Calculated properties

Crystal & Symmetry & Case & Method & Remark & Result & observed \\
\hline
N2 Sc1 Y1 & I41/amd & - & r2SCAN & - & formation enthalpy -2.02 eV atom⁻¹ & - \\
Fe4Pt3Pd2 & C2/m & (001) surface, 15.3 Å film & MACE-MPA-0 (machine-learned potential) & - & specific surface energy 2.00 J/m² & - \\
BaSr3Sb2O & I4mm & - & LDA & - & cell volume per atom 30.1 A^3/atom & - \\
Ba3Ta2O7 & I4/mmm & - & HSE06 & - & average DOS within approximately ±0.4 eV of the Fermi level 0.216 states/eV per atom & - \\
Fe6 Ni1 Pt5 & Immm & (001) surface plane, 5.6 Å thick & PBEsol+DMFT & - & largest lasting magnetic moment of any d shell in the paramagnetic regime 2.890 μ_B; max. instantaneous d moment 3.011 μ_B & - \\
titanium(IV) telluride & P63mc & sheet, 1-layer slab & HSE06+D3(BJ) & doubtful & workfunction 4.75 eV & TiTe2 (1T-CdI2 type, P-3m1): work function 5.5 eV ((001) face, very-low-energy electron diffraction) \\
Fe1 Ni5 P1 & P4/mmm & - & PBEsol & - & cell volume per atom 11.0 A^3/atom & - \\
Pt1 Te1 & R-3m & - & rev-vdW-DF2 & - & average DOS within approximately ±0.4 eV of the Fermi level 0.484 states/eV per atom & - \\
Fe2Co2Al7 & C2/m & (010) surface, 3.7 Å film & r2SCAN & doubtful & specific surface energy 2.12 J/m² & - \\
Au1 In1 La1 Zn2 & I-4m2 & - & SevenNet-l3i5 (machine-learned potential) & - & cell volume per atom 21.8 A^3/atom & - \\
Ge3 Nb4 Si5 Ti4 & Pm & V(Nb)[0] (next to 4 Ge, 2 Nb, 4 Si and 2 Ti), supercell size: 32 atoms, reference: pure elements & BLYP & doubtful: it includes the strain energy of another functional's geometry & formation enthalpy 0.55 eV & - \\
O5 Ru1 W1 & Amm2 & P(O) (next to 2 Ru and 1 W), 1 of 20 replaced & HSE06 & - & average DOS within approximately ±0.4 eV of the Fermi level 0.142 states/eV per atom & - \\
Rb2MgCl2Br2 & I4/mmm & (100) surface, 7.5 Å film & HSEsol & - & calculated minimum direct band gap 4.809 eV & - \\
N4 V1 W3 & Imm2 & (100) surface plane, 4.2 Å thick & PBEsol & - & workfunction 4.27 eV & - \\
Ba4 Nb2 O9 & P63/m & Cs(Ba) (site 3 of 3), 1 of 8 replaced & PBEsol & - & substitutional energy 4.17 eV & - \\
Al1 Ta1 Ti1 W1 & P4mm & (110) surface plane, 6.9 Å thick & PET-OMAD-S (machine-learned potential) & - & specific surface energy 2.47 J/m² & - \\